Computed values

When Ti2RuNi2Ag5 (space group P4/mmm) is calculated with PET-OMat-S (machine-learned potential), the modulus of rigidity (Hill average) is 37.55 GPa, the VRH Young's modulus is 101.9 GPa, the c11 is 161.3 GPa, the c12 is 80.26 GPa, the c13 is 106.6 GPa and the c33 is 158.3 GPa.

When Co4Ru3Al (space group Cm) (on the lattice of Co4Cu3Al) is calculated with PBEsol, the net magnetic moment μ is 0.39 μB per atom.

We ran MACE-MPA-0 (machine-learned potential) on MoIr2Co (space group Cmcm) and found that its lowest zone-center optical phonon frequency (negative if imaginary) is 88.57 cm-1.

When Sm2CrMoO8 (space group I-4m2) (+4.5% uniaxial strain along [001], other dimensions held) is calculated with HISS, the largest on-site spin moment is 4.929 μ_B.

When monoclinic Ta2Re2S6TeSe (space group Cm, #8) is calculated with r2SCAN, the mean first-shell distance at the Re site is 2.498 Å.

When PbGe8C7 (space group P3m1) is calculated with r2SCAN, the theoretical electronic band gap is 0.00 eV.

As measured, MgWO4 (P2/c) has a formation enthalpy of -366.3 kcal/mol (298 K). We ran WC on MgWO4 (space group I41/a) and found that its formation energy from the elements is -2.36 eV/atom.

We ran MACE-MPA-0 (machine-learned potential) on tetragonal LuFeSi (space group P4/nmm, #129) and found that its formation energy from the elements is -0.67 eV/atom.

When tetragonal CoVAl (space group I4mm, #107) (cell parameters taken from CoFeAl) is calculated with LDA (VWN), the theoretical electronic band gap is 0.00 eV.

We ran PET-OMAD-S (machine-learned potential) on trigonal NaCu2LaSb2 (space group P-3m1, #164) and found that its cell volume per atom is 23.1 Å³ per atom.

When L12 TiPd3 is calculated with TPSS (remark: doubtful: the average over energy may be far from the value at the Fermi level itself, and can even change the other way), the DOS within ~0.2 eV of EF is 0.563 states/eV per atom and the average Fermi velocity is 2.085 10⁵ m/s.

We ran HSE06+D3(BJ) on monoclinic S (space group P2_1/c, #14) (external pressure of 4 GPa) and found that its theoretical minimum vertical band gap is 3.128 eV.

We ran r2SCAN on rhombohedral Ti2Zn3Rh3 (space group R-3m, #166) and found that its DOS within ~0.2 eV of EF is 0.995 states/eV per atom.

We ran PBEsol on monoclinic AgSeO3 (space group P2_1/m, #11) and found that its mean first-shell distance at the Se site is 1.838 Å.

In experiments on unstrained MgSiAs2 (I-42d), the optical gap is 1.83 eV (at an unstated temperature). We ran HSE06 on chalcopyrite MgSiAs2 ([100], [001] shear strain component = +2.25%) and found that its theoretical electronic band gap is 1.81 eV.

We ran PET-OMat-S (machine-learned potential) on tetragonal Pd2NiSn (space group P4/nmm, #129) and found that its cell volume per atom is 15.3 Å³ per atom.

When Cr3Ge (space group Fm-3m) is calculated with LDA, the net magnetic moment μ is 0.00 μB per atom.

We ran PET-MAD-S 1.6 (machine-learned potential) on trigonal InGaWO6 (space group P-31c, #163) and found that its bulk modulus is 177 GPa.

When monoclinic In6PBi2Sb3 (space group Cm, #8) is calculated with HSE06, the theoretical electronic band gap is 0.00 eV.

When trigonal Ti6C (space group P-31m, #162) is calculated with HSE06, the formation energy from the elements is -0.31 eV/atom.

When tetragonal TiTaSi (space group I4/mmm, #139) is calculated with PBEsol+DMFT, the largest persistent d-electron local moment in the paramagnet is 0.102 μ_B, the max. d-shell μ_inst is 1.621 μ_B and the quasiparticle mass enhancement factor m*/mb is 1.096.

We ran PBEsol0 on triclinic Pd2Si5GeP4 (space group P1, #1) (-4.5% strain along [010], no Poisson relaxation) and found that its theoretical electronic band gap is 1.15 eV.

When PbZnSeTe (space group Cc) (on the lattice of CdZnSeTe) is calculated with PBEsol, the average nearest-neighbor distance ⟨dNN⟩ is 2.577 Å and the ⟨d⟩ from the Pb site to its 4 NNs is 3.047 Å.

When triclinic C4H8N3O4As (space group P1, #1) is calculated with r²SCAN+D3(BJ), the cell volume per atom is 9.6 Å³ per atom.

We ran r2SCAN on hexagonal CoCu7 (space group P-6m2, #187) (cell parameters taken from AgCu7) and found that its DOS within ~0.2 eV of EF is 0.520 states/eV per atom, its spin polarization P close to the Fermi level is -40.73 % and its largest on-site spin moment is 1.978 μ_B.

When AuCuO (space group P21/m) (-1% biaxial strain in the (100) plane) is calculated with HSE06, the cell volume per atom is 15.3 Å³ per atom.

In the lab, In2Se3 (R-3m) at ambient pressure shows a volume of 27.85 Å³/atom (diffraction). We ran PET-MAD-S 1.6 (machine-learned potential) on rhombohedral In2Se3 (space group R-3m, #166) (external pressure of 2 GPa) and found that its cell volume per atom is 24.0 Å³ per atom.

We ran r2SCAN on orthorhombic Mg3HfTi2Ag6 (space group Cmmm, #65) (uniaxial strain ε = +2% along [100]) and found that its DOS within ~0.4 eV of EF is 0.575 states/eV per atom, its spin polarization P close to the Fermi level is 17.43 %, its largest on-site spin moment is 1.099 μ_B, its energy difference ΔE with respect to the unstrained lattice is 1.606 meV/atom and its uniaxial normal stress (compression negative) is 1.538 GPa.

We ran r2SCAN on orthorhombic Au3Sn (space group Pmmn, #59) and found that its crystal density is 15.43 g/cm^3, its average nearest-neighbor distance ⟨dNN⟩ is 2.907 Å, its unit cell dimension a is 5.106 Å, its unit-cell edge length b is 5.925 Å, its length of lattice vector c is 5.048 Å and its ⟨d⟩ from the Sn site to its 12 NNs is 3.002 Å.

We ran PBEsol on scheelite-type BaWO4 (space group I4_1/a, #88) (+2% biaxial strain parallel to (100)) and found that its cell volume per atom is 16.8 Å³ per atom.

We ran HISS on hexagonal AgHF2 (space group P6_3/mmc, #194) and found that its theoretical electronic band gap is 4.66 eV.

When orthorhombic ScMn2B6 (space group Immm, #71) is calculated with r2SCAN, the 589 nm reflectivity is 54.04 %, the refractive index n (λ = 589 nm) is 2.865, the k at 589 nm is 3.162, the refractive index n (λ = 193 nm) is 1.963 and the k at 193 nm is 1.980.